Computed values

crystal; space group; case; method; remark; atomic volume [A^3/atom]; experimental value
MgAs2; I4_122; -; PBEsol; -; 23.7; -
Y3AlO; Pm-3m; -; OFR2; -; 20.6; -
CsPbCO3F; P-6m2; -; HSE06; -; 18.3; volume = 18.35 Å³/atom (293 K, diffraction)
Ruddlesden-Popper barium orthostannate; -; +4.5% strain applied along the [100] axis; MS1; -; 17.0; unstrained Ba2SnO4 (I4/mmm): volume = 16.17 Å³/atom (diffraction)
Ba2EuCaMg2; I4/mmm; -; PBEsol; not the ground state; 39.5; -
ordered Sn0.5Ge0.5; P-6m2; -; GFN1-xTB (tight binding); -; 28.3; -
CdGa4P4Se; R3m; -0.5% strain applied along the [0001] axis; PBEsol; -; 21.4; -
CaYPt2; Amm2; -; BLYP; -; 23.8; -
Na2LiAu3C6; R32; -; HSE06; -; 20.2; -
Ti2RhPtGa2; P-6m2; -; r2SCAN; -; 14.8; -
ordered Cd0.4Zn0.6Te; I-4m2; -; HSE06; -; 31.4; -
MgSeO4; Pmn21; -; r2SCAN+D3(BJ); -; 11.5; -
Au7Cu; Fm-3m; -; MACE-MPA-0 (machine-learned potential); -; 17.5; -
HfCr2SiC4; P3m1; -; r2SCAN+rVV10; -; 11.4; -
AcGaF6; R-3m; under 12 GPa; PBEsol; -; 11.6; -
LiTcF6; Fm-3m; -; MS1; -; 14.4; -
PtAl7; Fm-3m; -; vdW-DF3-opt1; -; 15.5; -
Ce2N2Te; P-3m1; -; HSE06; -; 19.8; -
Nb4TiMo; P-3m1; -; r2SCAN+SOC; -; 17.3; -
ordered Zn0.25Cd0.5Hg0.25Se; Cm; -; PET-MAD-S 1.6 (machine-learned potential); -; 27.4; -
Cs4AsI; R-3m; -; r2SCAN; -; 59.0; -
PtPd3; P-6m2; -; r2SCAN; -; 15.0; -
Cu8Ga; I4/mmm; -; HSE06; -; 12.3; -
Al7As5Sb2; R3m; at 6 GPa; PET-OMat-S (machine-learned potential); -; 23.3; -
CsSnH; P2_1/m; -; PBEsol; -; 32.2; -
Ca2MgPd2; C2/m; -; PET-OMAD-S (machine-learned potential); -; 22.0; -
Cu2ZnPbTe4; I-42m; -; r2SCAN; -; 29.5; -
fluorite-type lutetium dihydride; Fm-3m; -; optB88-vdW; -; 10.4; volume = 10.62 Å³/atom (diffraction)
ottemannite (tin sesquisulfide); Pnma; -; PET-MAD-S 1.6 (machine-learned potential); -; 24.7; volume = 23.34 Å³/atom (diffraction)
ordered Hf0.5Zr0.5O2; I-4m2; under biaxial strain of +0.75% in the (001) plane; PBEsol; -; 14.1; -
MoV; Pm-3m; -; vdW-DF2; -; 15.3; -
sodium tetraiodoaluminate; I-4; -; r2SCAN; -; 47.4; NaAlI4 (Pnma): volume = 41.29 Å³/atom (diffraction)